DFT results

Within r2SCAN, cubic Fe2Ta4N [No. 227] is found to have a largest local moment of 2.37 μB, a net magnetization of 0.54 T, a magnitude of the spin polarization at the Fermi level of 4 % and an energy of the lowest non-ferromagnetic order relative to the ferromagnetic state of 30 meV per magnetic atom. monoclinic zirconium(IV) oxide [No. 14] was studied in DD-RSH-CAM with spin-orbit coupling, where its theoretical E_gap equals 6.16 eV. Experimentally, ZrO2 (P21/c) has a band gap of 5.5 eV. Ag2SnTe2Se [Cmc21] was studied in r2SCAN+rVV10, where its density equals 5.97 g/cm3, its energy relative to the most stable decomposition products equals 58 meV per atom and its atomisation energy per atom equals 3.07 eV/atom. hexagonal Y3Ge5 [No. 190] was studied in r2SCAN, where its theoretical E_gap equals 0.00 eV. monoclinic Sr5Ge2N6 [No. 15] was studied in r2SCAN, where its formation enthalpy equals -0.80 eV/atom. The (10-13) surface of ScTiB4 [P6/mmm] was studied in r2SCAN, where its E_surf equals 3.15 J/m^2. The (103) surface of orthorhombic Ni5LaSi2 [No. 71] was studied in RPBE, where its ΔE_H (RPBE) equals -0.492 eV, its RPBE-calculated adsorption energy E_ads for CO equals -1.59 eV and its H adsorption energy minus CO adsorption energy (RPBE) equals 1.10 eV. Within r2SCAN, ZrCd8Zn7Si16P32 [I-4] is found to have a magnetic moment per atom of 0.03 μB/atom. Within revTPSS, tetragonal Ga2Ta5Si [No. 140] is found to have a mean atomic volume of 16.1 Å^3/atom. The (103) surface of tetragonal CaBa2Si4B2O14 [No. 121] was studied in r2SCAN, where its E_surf equals 1.25 J/m^2. monoclinic Cr2Si2O7 [No. 12] was studied in TASK, where its theoretical TASK band gap indirectness (E_dir − E_g) equals 0.08 eV. Within r2SCAN+rVV10, PdZn15Sn16Sb16P16 [P1] is found to have a magnetic moment per atom of 0.00 μB/atom. Within PBEsol, tetragonal Ti3O4 [No. 139] is found to have a density of 5.06 g/cm3, an energy relative to the most stable decomposition products of 21 meV per atom and a total density of states (TDOS) at E_F of 0.31 per eV per atom. Within r2SCAN+rVV10, the (112) surface of tetragonal Ga2ZnCaGe [No. 119] is found to have an E_surf of 0.69 J/m^2. Within r2SCAN, Zr2Ge [P-62m] is found to have a formation enthalpy of -0.78 eV/atom. Within r2SCAN, ScNiGa2 [Cmcm] is found to have a magnetic moment per atom of 0.00 μB/atom. Ba2ThO4 [Pbam] was studied in HSE06, where its formation enthalpy equals -3.22 eV/atom. Nb2MoO8 [P1] was studied in r2SCAN+rVV10, where its bulk modulus K equals 149 GPa. CdSiN2 [Pna21] was studied in r2SCAN, where its G equals 97 GPa and its Young's modulus (Y) equals 248 GPa. Within r2SCAN, harmonic, cubic Hf4BN3 [No. 221] is found to have a lowest optical phonon frequency ω_opt(Γ) in r2SCAN (< 0 if imaginary) of 148 cm⁻¹, a r2SCAN maximum zone-center phonon frequency without the nonanalytic correction of 621 cm⁻¹, a lowest wavenumber of the cell-doubling phonons calculated with r2SCAN (negative if imaginary) of 80 cm⁻¹, a frequency of the leading phonon instability in r²SCAN (negative, 0 if no mode is unstable) of 0 cm⁻¹, a highest phonon frequency calculated with r2SCAN of 697 cm⁻¹ and a first moment of the normalized r2SCAN phonon density of states of 334 cm⁻¹. Within PBEsol, Ti4CN [Imma] is found to have a bulk modulus K of 155 GPa. Within r2SCAN, hexagonal Al5Sr3 [No. 194] is found to have a G of 30 GPa and a Young's modulus (Y) of 74 GPa. monoclinic YSb24As7S48 [No. 8] was studied in r2SCAN+D4, where its magnetic moment per atom equals 0.00 μB/atom. monoclinic barium pentatitanate [No. 14] was studied in r2SCAN+rVV10, where its G equals 74 GPa and its Young's modulus (Y) equals 190 GPa.